Calculated properties

compound; symmetry; case; observed; method; remark; result
tetragonal Al2BaO6Sn; #123; -; -; PBEsol; -; ΔEf -2.3 eV per atom
cubic In2LiMg; #216; -; -; PBEsol; -; ΔEf -0.1 eV per atom
NaFeO2; C2/m; +1.6% biaxial strain in the (100) plane; -; AM05; doubtful: the gap is so narrow that the bands may be crossed or inverted; computed E_gap 0.0 eV
BiSbTe3; -; 2D slab; -; PBEsol; -; electron affinity 4.4 eV
monoclinic O8TiV3; #10; ε_biax = +0.5% in the (001) plane; -; r²SCAN; -; "mean density of states in a window of roughly ±0.4 eV centred on EF 0.407 states/eV per atom; spin polarisation in the vicinity of the Fermi level 99.71 %; maximum local spin moment 1.309 μ_B; E(ε) − E(0) 0.466 meV per atom; mean in-plane normal stress in the tension-positive convention 1.677 GPa"
orthorhombic LaMoSb3; #57; -; -; SevenNet-l3i5 (machine-learned potential); without LO-TO splitting; top zone-centre optical mode 200 cm-1
Nb2CAs MAX phase; P63/mmc; +1.2% biaxial strain in the (0001) plane; -; LDA+SOC; -; mean density of states in a window of roughly ±0.2 eV centred on EF 0.339 states/eV per atom
rhombohedral BGaP2; #160; ε_biax = -1.5% in the (0001) plane; -; r²SCAN; -; "lattice parameter a 3.475 angstrom; c 17.70 angstrom; mass per unit volume 3.836 g/cc; average nearest-neighbor distance 2.064 angstrom; shortest Ga nearest-neighbour distance 2.236 angstrom; maximum distance from Ga to its first-shell neighbors 2.334 angstrom"
zinc-blende CdTe; F-43m; -; volume 34.01 Å³/atom (diffraction); Stillinger-Weber (force field); -; average volume per atom 34 Å^3/atom
orthorhombic Al2CdGa2MgO8; #44; uniaxially strained by -1% along [100]; -; r²SCAN; -; "lattice parameter a 5.799 angstrom; b 5.976 angstrom; c 8.442 angstrom; mass per unit volume 5.200 g/cc; average nearest-neighbor distance 1.950 angstrom; shortest O nearest-neighbour distance 1.907 angstrom"
orthorhombic HgMgSe4Zn2; #25; -; -; r²SCAN; without LO-TO splitting; top zone-centre optical mode 309 cm-1
orthorhombic Ag5CuSn2; #25; uniaxially strained by -1.5% along [100]; -; MACE-MPA-0 (machine-learned potential); -; "E(ε) − E(0) 0.736 meV per atom; σ_uniaxial (tensile > 0) -0.849 GPa"